We ran DFT (PBEsol) on NaBiTi2O6 in R3 and found that its calculated largest Eg near the Fermi energy is 2.660 eV and its calculated occupied-unoccupied gap is 2.660 eV. Experimentally, Na0.5Bi0.5TiO3 (alloy, R3c) has an optical gap of 3.03 eV (ceramic, direct-gap Tauc plot, UV-visible Tauc plot). We ran hybrid DFT (HSE06) on Si at the P position (3-fold site) in monoclinic cesium cadmium indium phosphide CsCdInP2 in C2/m (1 out of 12) and found that its calculated largest Eg near the Fermi energy is 1.191 eV and its calculated occupied-unoccupied gap is 0.000 eV. We ran DFT (PBEsol) on Ge at the P position in trigonal SrBPO5 in P31 (1 out of 9) (remark: doubtful: the cell isn't fully relaxed) and found that its calculated largest Eg near the Fermi energy is 5.131 eV and its calculated occupied-unoccupied gap is 0.055 eV. We ran evGW0@r2SCAN on orthorhombic tantalum oxide Ta2O5 in Pmmn and found that its calculated largest Eg near the Fermi energy is 4.169 eV and its calculated occupied-unoccupied gap is 4.169 eV. In experiments on Ta2O5 (phase not stated), the band gap is 4.0 eV. We ran hybrid DFT (HSE06) on S substituting for Br (next to 1 Pd) in Cs2PdHgBr6 in I4/mmm (1 in 24) (remark: doubtful) and found that its calculated largest Eg near the Fermi energy is 1.666 eV and its calculated occupied-unoccupied gap is 1.666 eV. We ran r2SCAN+rVV10 on Cd at the Co position (site 1 of 2) in monoclinic yttrium cobalt oxide YCo3O6 in C2/m (1 out of 9) (remark: doubtful) and found that its calculated largest Eg near the Fermi energy is 1.046 eV. We ran hybrid DFT (HSE06) on As at the P position in monoclinic TiSrP2O8 in C2/c (1 out of 8) and found that its calculated largest Eg near the Fermi energy is 4.603 eV and its calculated occupied-unoccupied gap is 4.603 eV. In the lab, undoped TiSrP2O8 (phase not stated) shows an optical gap of 3.6 eV (UV absorption edge, UV-Vis absorption). When a neutral Sc vacancy (site 2 of 4) in monoclinic ordered Sc0.875Ga0.125N in C2/m (32-atom simulation cell) is calculated with DFT (PBEsol), the calculated largest Eg near the Fermi energy is 0.653 eV and the calculated occupied-unoccupied gap is 0.000 eV. We ran hybrid DFT (HSE06) on a neutral Cl-on-N antisite in MnN2Cl2 in C2/m (35-atom cell) (remark: not the ground state) and found that its calculated largest Eg near the Fermi energy is 4.310 eV, its calculated occupied-unoccupied gap is 4.310 eV, its total magnetization of the cell is 37 μB and its maximum site-projected spin moment is 4.617 μB. We ran hybrid DFT (HSE06) on Ti at the Y position in monoclinic yttrium scandium aluminum nitride Y2ScAlN4 in C2/m (1 out of 8) and found that its calculated largest Eg near the Fermi energy is 1.315 eV and its calculated occupied-unoccupied gap is 0.000 eV. When chalcopyrite InCuS2 is calculated with r2SCANh, the calculated largest Eg near the Fermi energy is 1.098 eV and the calculated occupied-unoccupied gap is 1.098 eV. As measured, it has a band gap of 1.5 eV (chalcopyrite). We ran M06 on tetragonal ordered HgSe0.25Te0.75 in P-4m2 (remark: doubtful: the k-mesh, or the interpolation on it, may be too coarse) and found that its calculated largest Eg near the Fermi energy is 1.093 eV and its calculated occupied-unoccupied gap is 1.093 eV. When In at the Si position in hexagonal Bi2Si3O9 in P63/m (1 out of 6) is calculated with DFT (LDA), the calculated largest Eg near the Fermi energy is 3.544 eV and the calculated occupied-unoccupied gap is 0.000 eV. When Sc at the Ba position in cubic MgBa2TeO6 in Fm-3m (1 out of 8) is calculated with hybrid DFT (HSE06), the calculated largest Eg near the Fermi energy is 3.200 eV and the calculated occupied-unoccupied gap is 0.000 eV. When Cd substituting for Al in InAlPAs in P-4m2 (12.5% Cd) is calculated with DFT (PBEsol), the calculated largest Eg near the Fermi energy is 0.862 eV and the calculated occupied-unoccupied gap is 0.000 eV. We ran hybrid DFT (HSE06) on Ru substituting for Nb in fergusonite LaNbO4 in C2/c (12.5% Ru) (remark: doubtful) and found that its calculated largest Eg near the Fermi energy is 2.091 eV. Experiment gives LaNbO4 (C2/c) an optical gap of 4.35 eV (from a fit that allows for excitons, at an unstated temperature, by diffuse reflectance, on a powder). When N at the O position (5-fold site) in orthorhombic gadolinium aluminum oxide GdAlO3 in Imma (1 out of 24) is calculated with hybrid DFT (HSE06), the calculated largest Eg near the Fermi energy is 2.598 eV, the calculated occupied-unoccupied gap is 2.232 eV, the total magnetization of the cell is 57 μB and the maximum site-projected spin moment is 6.996 μB. Measurements on undoped GdAlO3 (Pnma) find an optical gap of 7.08 eV (host exciton energy). When BaSrAl4O8 in Imm2 is calculated with RS-DDH, the calculated largest Eg near the Fermi energy is 7.695 eV and the calculated occupied-unoccupied gap is 7.695 eV. When orthorhombic magnesium lead sulfide MgPb4S5 in Immm is calculated with GW (G₀W₀@r2SCAN), the calculated largest Eg near the Fermi energy is 0.934 eV and the calculated occupied-unoccupied gap is 0.934 eV. When As at the P position (site 4 of 4) in orthorhombic indium gallium phosphide In2GaP3 in Pmm2 (1 out of 12) is calculated with DFT (r2SCAN), the calculated largest Eg near the Fermi energy is 1.085 eV and the calculated occupied-unoccupied gap is 1.085 eV. We ran SCAN on fergusonite NbYO4 and found that its calculated largest Eg near the Fermi energy is 4.045 eV and its calculated occupied-unoccupied gap is 4.045 eV. When it is measured, the band gap is 4.55 eV (monoclinic fergusonite, powder, UV-vis diffuse reflectance). We ran hybrid DFT (HSE06) on a neutral Se-on-Pb antisite (site 2 of 2) in Pb6SSe3Te2 in C2/m (36-atom cell) and found that its calculated largest Eg near the Fermi energy is 0.992 eV and its calculated occupied-unoccupied gap is 0.992 eV. When tetragonal Mg3BN3 in P4/mmm is calculated with r2SCAN+SOC, the calculated largest Eg near the Fermi energy is 0.588 eV and the calculated occupied-unoccupied gap is 0.588 eV. When a neutral Br vacancy (4-fold site) in monoclinic sodium thallium bromide Na3Tl2Br5 in C2/m (30-atom simulation cell) is calculated with hybrid DFT (HSE06), the calculated largest Eg near the Fermi energy is 2.915 eV, the calculated occupied-unoccupied gap is 0.688 eV, the total magnetization of the cell is 1 μB and the maximum site-projected spin moment is 0.138 μB. We ran HSE06+D3(BJ) on Sn at the In position (site 1 of 4) in rhombohedral ordered InSe0.75S0.25 in R3m (1 out of 16) (remark: doubtful) and found that its calculated largest Eg near the Fermi energy is 0.686 eV, its total magnetization of the cell is 0.250 μB and its maximum site-projected spin moment is 0.036 μB. We ran DFT (PBEsol) on Cl at the N position (site 3 of 3) in monoclinic Y2C3N6 in C2/m (dopant: Cl, 4.17%) and found that its calculated largest Eg near the Fermi energy is 2.364 eV and its calculated occupied-unoccupied gap is 2.364 eV. When Cu at the Pd position in monoclinic PdSe2O5 in C2/c (1 out of 4) is calculated with hybrid DFT (HSE06), the calculated largest Eg near the Fermi energy is 2.937 eV, the calculated occupied-unoccupied gap is 2.937 eV, the total magnetization of the cell is 1 μB and the maximum site-projected spin moment is 0.730 μB. When a neutral Zn vacancy (site 2 of 5) in monoclinic magnesium cadmium zinc oxide MgCd2Zn5O8 in Pm (32-atom simulation cell) is calculated with hybrid DFT (HSE06), the calculated largest Eg near the Fermi energy is 1.370 eV, the calculated occupied-unoccupied gap is 0.236 eV, the total magnetization of the cell is 2 μB and the maximum site-projected spin moment is 0.460 μB. We ran BEEF-vdW on monoclinic MnNa2GeO4 in Pc and found that its calculated largest Eg near the Fermi energy is 1.089 eV and its calculated occupied-unoccupied gap is 1.089 eV. When tetragonal WNaKO2F4 in P4/nmm is calculated with r2SCANh, the calculated largest Eg near the Fermi energy is 3.681 eV and the calculated occupied-unoccupied gap is 3.681 eV. We ran hybrid DFT (HSE06) on Ge4Sb2Te7 in R-3m and found that its calculated largest Eg near the Fermi energy is 0.597 eV and its calculated occupied-unoccupied gap is 0.597 eV. When RaWF6 in R-3m is calculated with DFT (r2SCAN), the calculated largest Eg near the Fermi energy is 5.410 eV and the calculated occupied-unoccupied gap is 0.187 eV.